{"formula": "Pb2Sn2SeS2Te", "sg": "No. 47", "xc": "HSE06", "cell volume per atom [Å3/atom]": 28.3}
{"formula": "Y2AsN", "sg": "P4/mmm", "xc": "HSE12", "cell volume per atom [Å3/atom]": 19.8}
{"formula": "Ti2Se", "sg": "No. 194", "xc": "PBEsol", "cell volume per atom [Å3/atom]": 16.9, "experiment": "Ti2Se (Pnnm): volume 16.46 Å³/atom (diffraction)"}
{"formula": "NbCu", "sg": "No. 194", "xc": "TM", "cell volume per atom [Å3/atom]": 16.1}
{"formula": "Pd5AuAg2", "sg": "P2/m", "xc": "r2SCAN", "cell volume per atom [Å3/atom]": 15.8}
{"formula": "Ti2ZnGa", "sg": "I4/mmm", "xc": "MACE-MPA-0 (machine-learned potential)", "cell volume per atom [Å3/atom]": 15.6}
{"formula": "AgNiP", "sg": "No. 187", "xc": "GAM", "remark": "doubtful: it relaxed to a cell whose proportions differ from the given one's by over 8%", "cell volume per atom [Å3/atom]": 15.7}
{"formula": "CsMgAgS2", "sg": "No. 67", "case": "(010) in-plane biaxial strain of +3%", "xc": "HSE06", "cell volume per atom [Å3/atom]": 29.5}
{"formula": "Te", "sg": "No. 152", "case": "at p = 0.5 GPa", "xc": "LDA", "cell volume per atom [Å3/atom]": 30.7, "experiment": "Te (P3221) at ambient pressure: volume 33.77 Å³/atom (diffraction)"}
{"formula": "TaNbN", "sg": "P31m", "xc": "PBEsol", "cell volume per atom [Å3/atom]": 13.1}
{"formula": "Sc2Te", "sg": "No. 139", "case": "(001) in-plane biaxial strain of +1.5%", "xc": "r2SCAN", "cell volume per atom [Å3/atom]": 23.1}
{"formula": "La2Se3", "sg": "R-3c", "xc": "r2SCAN", "cell volume per atom [Å3/atom]": 33.7}
{"formula": "SrCu2SiSe2Te2", "sg": "No. 5", "xc": "r2SCAN+rVV10", "cell volume per atom [Å3/atom]": 25.4}
{"formula": "chalcopyrite AgGaS2", "sg": "I-42d", "xc": "PET-OMat-S (machine-learned potential)", "cell volume per atom [Å3/atom]": 22.1, "experiment": "volume 21.15 Å³/atom (diffraction)"}
{"formula": "In2Al2PSb3", "sg": "No. 115", "xc": "PBEsol", "cell volume per atom [Å3/atom]": 29.5}
{"formula": "L12 Ni3Sn", "sg": "No. 221", "xc": "WC", "cell volume per atom [Å3/atom]": 12.5, "experiment": "volume 13.03 Å³/atom (diffraction)"}